Computed values

InHf4ZnC2 [P-6m2], at the lattice parameters of MgHf4InC2 | HISS | electronic DOS in a window of about ±0.2 eV centered on the Fermi energy: 0.307 states/eV per atom
MgLi2GeSe2S2 [C2] | PBEsol | ΔEf: -0.97 eV/atom
chalcopyrite CGSe [I-42d] | HISS | average volume per atom: 21.8 Å3/atom [experiment: volume 21.76 Å³/atom (293 K, diffraction)]
PdMg2O4 [Cmmm] | PBEsol | lowest optical-branch frequency at the BZ center (negative for an imaginary mode): 164.9 cm-1 | mean electronic dielectric constant ε∞: 4.839 | n_avg (long-wavelength limit, mean over directions): 2.200
CdPd2Y [P63/mmc], under 9 GPa pressure | HSE06 (remark: without LO-TO splitting) | highest phonon wavenumber at q = 0 (without LO–TO splitting): 197 cm-1
Nb2BAs [P63/mmc] | MS-PBEl | ΔEf: -0.73 eV/atom
Zn2Ti6C [P4/mmm] | PBEsol | average volume per atom: 14.7 Å3/atom
LaAuN [P4/nmm] | PBEsol | incompressibility: 126 GPa
ScRbO2 [P63/mmc], under uniaxial strain of -2% in the [1-100] direction | r2SCAN | average volume per atom: 14.4 Å3/atom [experiment: unstrained ScRbO2 (P63/mmc): volume 14.63 Å³/atom (diffraction)]
zinc-blende cadmium monosulfide, under +6.75% shear between [001] and [110] | HSE06 | computed minimum direct energy gap: 1.972 eV [experiment: unstrained CdS (cubic, F-43m): band gap 2.5 eV (298 K)]
Ru2CaBGe2 [P4/mmm] | HISS | electronic DOS in a window of about ±0.2 eV centered on the Fermi energy: 0.253 states/eV per atom
Cu2B2SSe3 [C2] | PBEsol | hole conductivity effective mass (directional harmonic mean): 0.336 m_0 | polycrystalline shear modulus in the Voigt-Reuss-Hill approximation: 55.73 GPa | polycrystalline Young's modulus (Hill): 142.6 GPa | polycrystalline Poisson's ratio ν (Hill average): 0.279 | polycrystalline longitudinal sound velocity: 5.755 km s⁻¹ | polycrystalline transverse sound velocity: 3.186 km s⁻¹
ZrSe2 [P21/m] | PET-OMAD-S (machine-learned potential) | polycrystalline shear modulus in the Voigt-Reuss-Hill approximation: 32.03 GPa | polycrystalline Young's modulus (Hill): 83.19 GPa | polycrystalline Poisson's ratio ν (Hill average): 0.298 | polycrystalline longitudinal sound velocity: 4.249 km s⁻¹ | polycrystalline transverse sound velocity: 2.277 km s⁻¹ | θD from elastic constants: 268.9 K
Zn3Mg2S3Se2 [R3m] | r2SCAN | ΔEf: -1.17 eV/atom
Sc4HgAs4Se [R3m], under uniaxial strain of +1.5% in the [11-20] direction | r2SCAN | average volume per atom: 28.5 Å3/atom
CuCrSi2Te6 [R3] | rVV10 | average volume per atom: 27.6 Å3/atom
BeNaSb [P63/mmc] | DD-r2SCANH | computed energy gap: 1.64 eV
MgHgSn2P4 [I-4], +1.6% uniaxial strain along [001], other dimensions held | LMBJ | computed energy gap: 1.19 eV
NbGa3 [I4/mmm], +1.6% uniaxial strain along [001], other dimensions held | PBEsol+SOC | electronic DOS in a window of about ±0.2 eV centered on the Fermi energy: 0.169 states/eV per atom | avg. Fermi velocity vF: 3.376 10⁵ m/s
α-quartz silicon(IV) oxide | r2SCAN | average volume per atom: 12.7 Å3/atom [experiment: volume 12.55 Å³/atom (diffraction)]
caesium hexachloroniobate(V) [R-3], under 8 GPa pressure | r2SCAN | lowest optical-branch frequency at the BZ center (negative for an imaginary mode): 85.36 cm-1 | mean electronic dielectric constant ε∞: 4.496 | n_avg (long-wavelength limit, mean over directions): 2.120 | double refraction (ne − no): 0.001
Sn2Ni2ScLa [P-3m1], under 2 GPa pressure | HSE06 (remark: without LO-TO splitting) | highest phonon wavenumber at q = 0 (without LO–TO splitting): 240 cm-1
Ti3CN2 [P-3m1] | LDA | average volume per atom: 9.3 Å3/atom
β-gallium sesquioxide [C2/m], +1.5% biaxial strain parallel to (010) | GFN1-xTB (tight binding) | average volume per atom: 11.4 Å3/atom [experiment: unstrained Ga2O3 (C2/m): volume 10.44 Å³/atom (273 K, diffraction)]
MgPb3SnS5 [R3m], -3.6% uniaxial strain along [0001] | r2SCAN | lowest optical-branch frequency at the BZ center (negative for an imaginary mode): 31.01 cm-1
Ni8ReCr [P4/m] | LDA | average volume per atom: 10.5 Å3/atom
Be3ZnSe4 [P-43m], at 10 GPa | PBEsol | lowest optical-branch frequency at the BZ center (negative for an imaginary mode): 91.75 cm-1 | mean electronic dielectric constant ε∞: 6.559 | n_avg (long-wavelength limit, mean over directions): 2.561 | double refraction (ne − no): 0.000
CdHgZn2Te4 [P3m1] | PBEsol (remark: without LO-TO splitting) | highest phonon wavenumber at q = 0 (without LO–TO splitting): 184 cm-1
Ta3Te [Pm-3n] | LDA | lowest optical-branch frequency at the BZ center (negative for an imaginary mode): 91.83 cm-1
Mg2SSe [I-42d] | HSE06 | computed minimum direct energy gap: 3.986 eV
ZnMg7Ge4 [P-43m] | SevenNet-0 (machine-learned potential) | ΔEf: -0.24 eV/atom
CuNiSb2 [P-3m1] | PET-OMAD-S (machine-learned potential) | polycrystalline shear modulus in the Voigt-Reuss-Hill approximation: 40.38 GPa | polycrystalline Young's modulus (Hill): 106.2 GPa | elastic modulus C11: 146.9 GPa | elastic modulus C12: 70.90 GPa | elastic modulus C13: 68.75 GPa | elastic modulus C33: 152.9 GPa